Computed values

[the Bethe-Salpeter equation (on r²SCAN's bands)] Dy6MoO12 in R-3: BSE-calculated electron–hole binding energy of the lowest-lying spin-singlet exciton = 0.926 eV, exciton singlet–triplet splitting = 244.1 meV, E(first non-dark singlet) − E(S1) = 262 meV
[r2SCAN] Hf1 Nb5 in Cmmm, (100) surface plane: work function Φ = 4.6 eV
[r2SCAN] Ba6 Ce1 O8 in Fm-3m: κ_lat along the a axis at 300 K from the phonon Boltzmann equation in r2SCAN = 1.76 W/m·K, κL along b at 300 K (r2SCAN, phonon BTE) = 1.76 W/m·K, lattice thermal conductivity along the c axis at 300 K (BTE, r2SCAN) = 1.76 W/m·K, phonon mean free path at which the normalized cumulative κL reaches 0.5 (BTE with r2SCAN, T = 300 K) = 11.1 nm, Tr(κL)/3 of the isotopically pure material at 300 K (BTE, r2SCAN functional) = 1.76 W/m·K, relative weight of four-phonon processes in the scattering of heat-conducting phonons at 300 K (r2SCAN Boltzmann transport) = 15.2 %
[r²SCAN, of the electrons alone, at long wavelengths] Cl9 K2 Ta3 in C2/m: index of refraction = 1.878, linear birefringence = 0.019
[G₀W₀@r²SCAN] In3 Ti4 Zn1 in P4/mmm: hot-electron lifetime at 2 eV (G0W0) = 3.6 fs, single-shot GW inelastic MFP of excited electrons at 2 eV = 0.7 nm, single-shot GW inelastic MFP of excited electrons at 5 eV = 0.5 nm, inelastic lifetime τ of 2 eV holes in the G0W0 approximation = 4.8 fs, inelastic scattering length of holes at 2 eV in the G0W0 approximation = 2.1 nm
[Meep, on r²SCAN with the gap of HSE06] Ga2 O6 Sr3 in I4/mmm: extinction ratio of the wire-grid polariser at a wavelength of 193 nm = 8.1 dB, wire-grid polarizer transmittance at 193 nm = 61 %
[r2SCAN] Na2In3Ge in Cm: square root of the Fermi-surface average of v_F² = 7.51 10⁵ m/s, plasma frequency along the a axis = 3.21 eV, b-axis plasma frequency = 4.32 eV, ωp,c = 3.28 eV
[r2SCAN] Ca2 Ni3 Si5 in Ibam, (121) surface plane, spin-unpolarized: work function Φ = 3.0 eV
[r2SCAN] ordered Hf0.5Ti0.5Pd3 in P6_3/mmc: calculated density = 11.74 g/cm3, formation energy ΔEcp relative to the most competing phases = 12 meV atom⁻¹, atomization energy per atom = 5.21 eV/atom, DOS(EF) = 0.21 per eV per atom
[r2SCAN] Ga3 Nb5 in I4/mcm, (321) surface plane: work function Φ = 4.1 eV
[r²SCANh] Ag1 Ga1 Mg2 S4 in I-42m: formation enthalpy = -1.2 eV/atom
[r²SCAN+rVV10] Co1 Ge3 La1 in I4mm: hyperbolic window width ΔE = 0.00 eV, C* = 7, CIE 1976 lightness (L*) = 80, a* = -2, b* color value (+ yellow, − blue) = 7, lowest principal plasma energy = 3.47 eV
[r2SCAN] B6 Co20 Mn3 in Fm-3m: largest local moment = 3.48 Bohr magnetons, saturation magnetization = 1.55 T, ferromagnetic stabilization energy relative to the lowest competing magnetic order = 26 meV per magnetic atom; vs observed: B6 Co20 Mn3 (alloy, Fm-3m): saturation moment per atom 0.6931 μB (6 K, SQUID magnetometry)
[r²SCAN+rVV10, for the best-conducting or the mean polarisation] Bi2 Mn1 Ti4 in I4/mcm (remark: above a zero of ε1 at 0.47 eV that is too damped to count): energy ħω_pl of the lowest plasma resonance (highest-conductivity or mean polarisation) = 16.82 eV
[PBEsol] Sc3Cu4Si4 in Immm, (121) surface: surface energy γ = 1.6 J/m2
[AMSET without the carriers' screening of phonons (r²SCAN's bands fitted to HSE06's, with spin-orbit coupling)] ordered Hg0.25Zn0.75Se in Pmn2_1: hole mobility at 600 K (AMSET) = 9 cm² V⁻¹ s⁻¹, peak thermoelectric power factor (PF) for holes calculated with AMSET at 600 K = 6.6 μW/(cm K²), p-type Seebeck coefficient S (10¹⁹ cm⁻³, 600 K, AMSET) = 402 uV/K, peak p-type ZT at 600 K with an assumed lattice thermal conductivity = 0.31, AMSET hole mobility along the second-best axis at 600 K = 8 cm² V⁻¹ s⁻¹, intrinsic hole–polar-phonon scattering rate at 600 K = 219.4 per ps